crystal & space group & case & theory & remark & electron affinity [eV] & measured \\
\hline
Bi$_{3}$SbS$_{6}$ & - & neutral missing Bi atom (site 3 of 3) in a sheet, calculated in a cell of 30 atoms & r2SCAN+D4 & doubtful & 5.38 & - \\
3C-SiC & F$\bar{4}$3m, No. 216 & (110) slab, 12.3 Å thick hydrogen-passivated film & PBE0@PBE & - & 2.68 & - \\
Si2CGe & P3m1 & (11-20) surface, 8.5 Å film & r2SCAN & - & 4.42 & - \\
orthorhombic GeS & Pnma & sheet, 1 layer & HSE06@PBE & - & 3.04 & GeS (Pnma): electron affinity 4.11 eV (photoemission ionisation energy minus band gap) \\
SnGeO4 & Cmmm & (100) surface, 12.9 Å film & RPBE & - & 6.97 & - \\
tetragonal BiOI & P4/nmm, No. 129 & freestanding sheet, 3 monolayers & HSE06@PBE & - & 4.53 & - \\
MnC2O6 & P21/c & sheet, 1 layer & LDA+U & - & 7.07 & - \\
WSSe & P$\bar{3}$m1, No. 164 & freestanding sheet, 1-layer & PBEsol & doubtful & 3.86 & - \\